Computed values

Formula & Symmetry & Case & Theory & Result & experiment \\
\hline
δ′-NbN & - & - & r2SCAN meta-GGA & cell length a 2.969 angstrom; c 5.582 angstrom; mass density 8.332 g/cm³; average distance from each atom to its closest neighbor 2.210 angstrom; shortest nearest-neighbor distance 2.210 angstrom & a = 2.968, c = 5.535 Å (δ', anti-NiAs type, nominal formula, NbNx); NbN (fcc, Fm-3m): density = 8.47 g/cm³ \\
AlGa2In3N6 & P3m1 & Ga-site Cd (site 2 of 2), 1 in 6 & r2SCAN meta-GGA & cell length a 3.365 angstrom; c 16.56 angstrom; ⟨d_NN⟩ (dopant site, 4-fold coordination) 2.242 angstrom; change in average atomic volume 1.915 % & - \\
PbSi3O8 & C2 & - & DFT (PBEsol) & cell length a 7.055 angstrom; lattice parameter b 7.019 angstrom; c 7.363 angstrom & - \\
monoclinic CsHSO4 & - & Cs-site K, 1 in 4 & r2SCAN meta-GGA & cell length a 8.138 angstrom; lattice parameter b 5.714 angstrom; c 10.82 angstrom; ⟨d_NN⟩ (dopant site, 12-fold coordination) 3.180 angstrom; change in average atomic volume -4.108 % & - \\
NiCoSi4 & P4/mmm & Si-site As, under -1% of biaxial strain in the (001) plane, 6.25% As & DFT (PBEsol) & cell length a 3.733 angstrom; c 5.464 angstrom; ⟨d_NN⟩ (dopant site, 4-fold coordination) 2.338 angstrom; change in average atomic volume 0.951 % & - \\
Hf5TaCN5 & P3m1 & C-site P, 1 in 4 & r2SCAN meta-GGA & cell length a 3.227 angstrom; ⟨d_NN⟩ (dopant site, 6-fold coordination) 2.408 angstrom; change in average atomic volume 1.859 % & - \\
Pd & - & (111) slab, about 13 Å thick & DFT (PBEsol) & cell length a 2.740 angstrom; average distance from each atom to its closest neighbor 2.738 angstrom; distance between the outermost atomic planes 11.20 angstrom & - \\
MgCd4STe4 & Cm & - & DFT (PBE) & cell length a 15.13 angstrom; lattice parameter b 4.571 angstrom; c 11.18 angstrom & - \\
Sn2Ag & Fm-3m & - & r2SCAN meta-GGA & cell length a 6.739 angstrom & - \\
Zn2Cd4S3Se3 & P3m1 & - & DFT (PBEsol) & cell length a 4.091 angstrom; c 20.31 angstrom & - \\
TiPtGe & R3m & under -0.5% of biaxial strain in the (111) plane & DFT (PBEsol) & cell length a 4.165 angstrom; c 10.29 angstrom & - \\
Si2GeSn & P-4m2 & Ge-site P, 1 in 8 & DFT (PBEsol) & cell length a 4.088 angstrom; c 5.730 angstrom; ⟨d_NN⟩ (dopant site, 4-fold coordination) 2.366 angstrom; change in average atomic volume -0.626 % & - \\
antimonselite (Sb2Se3) & - & Se-site As (3-fold site), 4.17% As & r²SCAN+D3(BJ) & cell length a 12.12 angstrom; lattice parameter b 3.972 angstrom; c 11.41 angstrom; ⟨d_NN⟩ (dopant site, 3-fold coordination) 2.699 angstrom; change in average atomic volume -0.431 % & - \\
GeSi2N4 & R3m & N-site C (site 1 of 4), 1 in 16 & DFT (PBEsol) & cell length a 5.591 angstrom; c 13.81 angstrom; ⟨d_NN⟩ (dopant site, 4-fold coordination) 1.924 angstrom; change in average atomic volume 1.052 % & - \\
Ti3Pd5 & P4/mmm & Mg substituting for Ti (next to 10 Pd and 4 Ti), 1 in 12 & DFT (PBEsol) & cell length a 3.261 angstrom; c 11.37 angstrom; ⟨d_NN⟩ (dopant site, 14-fold coordination) 2.920 angstrom; change in average atomic volume 0.390 % & - \\
NaLiC2 & C2 & Ba substituting for Na (14-fold site), 1 in 6 & DFT (PBE) & cell length a 6.750 angstrom; lattice parameter b 6.588 angstrom; c 9.740 angstrom; ⟨d_NN⟩ (dopant site, 14-fold coordination) 3.169 angstrom; change in average atomic volume 8.817 % & - \\
HfO2 & P-3m1 & As substituting for O, 1 in 18 & PBE+D3(BJ) & cell length a 3.258 angstrom; c 4.927 angstrom; ⟨d_NN⟩ (dopant site, 3-fold coordination) 2.731 angstrom; change in average atomic volume 8.355 % & - \\
Hg3Li & P63/mmc & Li-site Mg, under +1.2% of biaxial strain in the (0001) plane, 1 in 6 & DFT (PBEsol) & cell length a 6.318 angstrom; c 4.746 angstrom; ⟨d_NN⟩ (dopant site, 12-fold coordination) 3.089 angstrom; change in average atomic volume 0.764 % & - \\
WVS4 & P-6m2 & Sb substituting for V, 1 in 4 & PBE+D3(BJ) & cell length a 3.208 angstrom; c 11.87 angstrom; ⟨d_NN⟩ (dopant site, 6-fold coordination) 2.537 angstrom; change in average atomic volume 4.190 % & - \\
YInTeSe & R3m & - & DFT (PBEsol) & cell length a 4.192 angstrom; c 23.33 angstrom; mass density 5.756 g/cm³; average distance from each atom to its closest neighbor 3.009 angstrom; shortest nearest-neighbor distance 2.853 angstrom & - \\
Nb2Si3C5 & Imm2 & B substituting for C (site 3 of 3), 20% B & r2SCAN meta-GGA & cell length a 3.179 angstrom; lattice parameter b 16.73 angstrom; c 4.613 angstrom; ⟨d_NN⟩ (dopant site, 4-fold coordination) 2.105 angstrom; change in average atomic volume 3.231 % & - \\
Zr6AlSiC4 & P-6m2 & - & DFT (PBEsol) & cell length a 3.309 angstrom; c 19.24 angstrom & - \\
SbSeI & Pnma & Br substituting for I, 1 in 8 & PBE+D3(BJ) & cell length a 8.598 angstrom; lattice parameter b 4.096 angstrom; c 10.38 angstrom; ⟨d_NN⟩ (dopant site, 2-fold coordination) 2.978 angstrom; change in average atomic volume -0.921 % & - \\
1H-AlCaSi & - & - & DFT (PBE) & cell length a 4.213 angstrom; c 4.377 angstrom; mass density 2.348 g/cm³; average distance from each atom to its closest neighbor 2.713 angstrom; shortest nearest-neighbor distance 2.433 angstrom & a = 4.196, c = 4.414 Å (hexagonal 1H, flat AlSi planes, single crystal, synchrotron x-ray and neutron diffraction) \\
BC8 C & - & - & r2SCAN meta-GGA & cell length a 4.472 angstrom; mass density 3.567 g/cm³; average distance from each atom to its closest neighbor 1.450 angstrom; closest contact distance among atoms other than hydrogen 1.450 angstrom & C (phase not stated): density = 3.52 g/cm³ (denser of two forms listed) \\
Ni3Pd3GeSi2 & P-6 & - & DFT (PBEsol) & cell length a 6.150 angstrom; c 3.462 angstrom & - \\
AlB2-type YB2 & - & under -1% of biaxial strain in the (0001) plane & DFT (PBE) & cell length a 3.263 angstrom; c 3.874 angstrom & unstrained YB2 (AlB2 type, P6/mmm): a = 3.3 Å \\
NaSbSeTe & Pmn21 & - & PBE+D3(BJ) & cell length a 4.237 angstrom; lattice parameter b 12.44 angstrom; c 4.246 angstrom; mass density 5.214 g/cm³; average distance from each atom to its closest neighbor 2.771 angstrom; average interlayer spacing 12.44 angstrom & - \\
cubic TiSrO3 & Pm-3m & - & DFT (PBEsol) & cell length a 3.891 angstrom & a = 3.91 Å (cubic perovskite) \\
SnSi2Ge3 & P3m1 & B substituting for Si (site 1 of 2), 5.56% B & DFT-LDA & cell length a 3.980 angstrom; c 9.872 angstrom; ⟨d_NN⟩ (dopant site, 4-fold coordination) 2.140 angstrom; change in average atomic volume -1.754 % & - \\
Sr3BaF8 & C2/m & - & DFT (PBEsol) & cell length a 13.75 angstrom; lattice parameter b 4.145 angstrom; c 7.197 angstrom; angle β between the conventional lattice vectors a and c 99.85 deg & - \\
Ge3Si & P-4m2 & Si-site B, 1 in 8 & DFT (PBEsol) & cell length a 3.934 angstrom; c 5.573 angstrom; ⟨d_NN⟩ (dopant site, 4-fold coordination) 2.127 angstrom; change in average atomic volume -2.733 % & - \\